Calculated properties

B1 CaS, geometry optimized at the r²SCAN+rVV10 level; r2SCAN; clamped-ion dielectric permittivity ε(∞): 4.61
Ta₃Ba₄LiO₁₂ in P6₃mc, hexagonal; revPBE+D3; clamped-ion dielectric permittivity ε(∞): 4.65
tremolite Ca₂Mg₅Si₈O₂₄H₂; HSEsol; clamped-ion dielectric permittivity ε(∞): 2.59
monoclinic double perovskite NbYSr₂O₆; r²SCAN0; clamped-ion dielectric permittivity ε(∞): 3.82
FeGdO₃ in Pnma, orthorhombic; PBE; clamped-ion dielectric permittivity ε(∞): 11.5
åkermanite (MgCa₂Si₂O₇); PBE; clamped-ion dielectric permittivity ε(∞): 2.89
Li₂SO₄·H₂O in P2₁, monoclinic; PBE+D3; clamped-ion dielectric permittivity ε(∞): 2.29
zincochromite (Cr₂ZnO₄), after r2SCAN+U structural relaxation; r²SCAN+U with independent particles and HSE06's gap; clamped-ion dielectric permittivity ε(∞): 4.26
3R-AlCuO₂, geometry optimized at the r²SCAN+rVV10 level; r2SCAN; clamped-ion dielectric permittivity ε(∞): 5.27 [measured: electronic permittivity = 5.1 (single crystal, in the basal plane, fit to refractive-index dispersion from interference fringes)]
danburite (CaSi₂B₂O₈); PBEsol; clamped-ion dielectric permittivity ε(∞): 2.87
double perovskite WMgBa₂O₆ in Fm-3m, cubic; revPBE+D3; clamped-ion dielectric permittivity ε(∞): 4.52
spinel Cr₂CdSe₄ in Fd-3m, cubic; PBEsol+U (remark: on the crystal relaxed again in that, with a U of 2.8 eV on Cr); clamped-ion dielectric permittivity ε(∞): 11.9 [measured: electronic permittivity = 11.3 (spinel, 80 K)]
rock-salt AgCl in Fm-3m, cubic; HSEsol; clamped-ion dielectric permittivity ε(∞): 4.40 [measured: electronic permittivity = 3.97]
V₄Ba₃O₁₃ in C2/c, monoclinic; BLYP (remark: it relaxed far from the starting structure); clamped-ion dielectric permittivity ε(∞): 3.32
LiIO₃ in P6₃, hexagonal; B3LYP; clamped-ion dielectric permittivity ε(∞): 3.11 [measured: electronic permittivity = 3.06 (along c, measured optical dielectric tensor)]
Ca2ZnSi2O7 in P-421m; PBE+D3; clamped-ion dielectric permittivity ε(∞): 3.06